Calculated properties

When Ba3LaO4 (space group C2/m) ((001) biaxial strain, ε∥ = -4.5%, ε⊥ = 0) is calculated with HISS, the computed band gap is 0.0 eV.
When AsSeBr (space group P63mc) is calculated with DD-PBE0, the computed band gap is 1.4 eV.
When AlInGa2As3Sb (space group Amm2) ((001)-plane biaxial strain: +1.5%) is calculated with TASK, the computed band gap is 0.5 eV.
When In2PBi (space group I-42d) is calculated with r2SCAN+SOC (remark: doubtful: so small a gap may close between the k-points), the computed band gap is 0.0 eV.
We ran LDA+SOC on NbMoAl10 (space group P312) and found that its computed band gap is 0.0 eV.
We ran HISS+SOC on Zr3TiS8 (space group R-3m) and found that its computed band gap is 1.6 eV.
When Ti2Cr (space group Cmcm) (-1.5% biaxial strain in the (001) plane, other dimensions held) is calculated with HSE06, the computed band gap is 0.0 eV.
When 2H-WSe2 (uniaxial strain ε = -2% along [0001]) is calculated with HSE06+D3(BJ), the computed band gap is 1.4 eV. Experiment gives unstrained WSe2 (2H, P63/mmc) a band gap of 1.3 eV (time-resolved ARPES).
We ran HISS on Cu4SnBi (space group F-43m) and found that its computed band gap is 0.0 eV.
When ZrNbSi2O7 (space group C2) (on the lattice of ZrVSi2O7) is calculated with HSE06 (remark: doubtful: a missing or small moment may come from starting with too little spin, or none), the computed band gap is 0.0 eV.
We ran optB88-vdW on Zr5Co (space group P4/mmm) and found that its computed band gap is 0.0 eV.
When AsSe2 (space group C2/m) is calculated with DD-PBE0, the computed band gap is 0.9 eV.